Formula & Space group & System & expt. & Functional & Calculated band gap [eV] \\
\hline
LaYAl$_{2}$O$_{6}$ & P4/mmm & uniaxial strain ε = -0.8% along [001] & - & PBE & 3.10 \\
Ba$_{2}$HgCuO$_{4}$ & P4/mmm & - & - & PBEsol & 0.00 \\
ScBa$_{2}$TaO$_{6}$ & P4/mmm & P4/mmm configuration, 33% heteroatomic pairs & ScBa2TaO6 (Fm-3m): band gap = 4.66 eV (powder, diffuse reflectance) & HSE06 & 2.38 \\
GeSi$_{5}$ & P31m & lattice fixed to that of SnSi$_{5}$ & - & HSE03 & 0.95 \\
ordered TiTa$_{0.5}$Nb$_{0.5}$N$_{2}$ & P2/m & at 12 GPa & - & PBEsol & 0.00 \\
ordered Sr$_{0.5}$Ca$_{0.5}$CO$_{3}$ & Pmc2$_{1}$ & ε$_{biax}$ = +2.25% in the (001) plane & - & HSE06@PBE & 6.87 \\
PtNiGeSi & Pmc21 & +3% uniaxial strain along [001], other dimensions held & - & PBEsol & 0.00 \\
MgZnO2 & P4/mmm & -1% uniaxial strain along [100] & Mg0.5Zn0.5O (alloy): band gap = 4.5 eV (film, metastable solid solution) & GW (G0W0 from PBE) & 3.68 \\